Computed values

## Mo2Re in Fmmm, (100) surface, 6.2 Å film
vdW-DF-cx results
vacuum work function: 3.66 eV

## FeB-type MnB in Pnma, no. 62
DFT-PBEsol results
E_f: -0.55 eV/atom
experimental value: formation enthalpy -75.3 kJ/mol (orthorhombic, 298.15 K)

## Au in Fm-3m, no. 225, (110)-oriented surface, 7.2 Å film
r2SCAN+SOC results
vacuum work function: 4.96 eV
experimental value: work function 5.37 eV (fcc, (110) face)

## PdNb2Se6, ultrathin sheet
DFT-r2SCAN results
remark: doubtful: it includes the strain energy of another functional's geometry
E_f: -0.79 eV/atom

## TaSiC2 in P3m1, no. 156
SevenNet-l3i5 (machine-learned potential) results
B0: 196 GPa

## ThCr2Si2-type BaZn2As2
DFT-PBEsol results
lattice parameter a: 4.082 Å
c-axis length: 13.32 Å
density ρ: 6.253 g/cm³
⟨dNN⟩: 2.723 Å
separation of the closest pair of atoms: 2.554 Å
experimental value: a = 4.12, c = 13.578 Å (powder, XRD)

## Pb4SSe2Te in Cm, no. 8, ultrathin sheet, 2 layers
DFT (LDA) results
remark: doubtful
IP: 4.63 eV

## LaAlO3 in I4/mcm, no. 140
DFT-PBE results
E_f: -3.32 eV/atom
experimental value: La2Al2O6 (R-3c): formation enthalpy -3588 kJ/mol (298 K)

## HfWCGe in R3m, no. 160, boron substituting for carbon, 1 in 7
DFT-r2SCAN results
lattice parameter a: 3.267 Å
c-axis length: 19.04 Å
average bond length at the dopant site (6 nearest neighbors): 2.234 Å
lattice volume change on a per-atom basis: 0.504 %

## L12 NbZn3, (111)-oriented surface, 6.8 Å film
DFT-PBE results
vacuum work function: 4.09 eV

## RbBF4 in Cmcm, no. 63
DFT-PBEsol results
lattice parameter a: 7.759 Å
unit cell dimension b: 7.073 Å
c-axis length: 7.946 Å
density ρ: 2.624 g/cm³
⟨dNN⟩: 1.645 Å
average distance between Rb and its 8 nearest neighbours: 2.896 Å

## SnGeSiN4 in Pm, no. 6
HSEsol results
calculated largest energy gap near the Fermi level: 2.857 eV
calculated energy gap between occupied and unoccupied states: 2.857 eV

## 2H-GaSb, (10-10)-oriented surface, 11.2 Å film
DFT-r2SCAN results
IP: 4.67 eV
experimental value: GaSb (F-43m): ionisation energy 4.8 eV (photoemission threshold)

## ScInN2 in P3m1, no. 156
DFT-HSE06 results
calculated VBM–CBM gap: 2.54 eV

## orthorhombic PdGe
optB88-vdW results
E_f: -0.34 eV/atom

## InB2PAs2 in P3m1
DFT (LDA) results
DOS within ~0.4 eV of EF: 0.110 states/eV per atom